Simulation summary

| Crystal | Space group | Theory | Atomic volume [Å3/atom] | measured |
|---|---|---|---|---|
| tetragonal Zn2SiO4 | I-42m | vdW-DF | 13 | Zn2SiO4 (R-3): volume = 12.42 Å³/atom (diffraction) |
| tetragonal MgNi2Ga | P4/mmm | DFT (PBEsol) | 13 | - |
| cubic Nb6PdGa | Pm-3 | SOGGA | 17 | - |
| rhombohedral Ti2InC | R3m | PET-OMat-S (machine-learned potential) | 15 | - |
| orthorhombic ZnBe4S2Se3 | Imm2 | r2SCAN meta-GGA | 17 | - |
| NaCaP | P-62m | DFT (PBEsol) | 22 | - |
| rhombohedral Ba2CuSi | R3m | r2SCAN+SOC | 37 | - |
| tetragonal Cu2Ag2SnSb | P4mm | HSE06 hybrid DFT | 18 | - |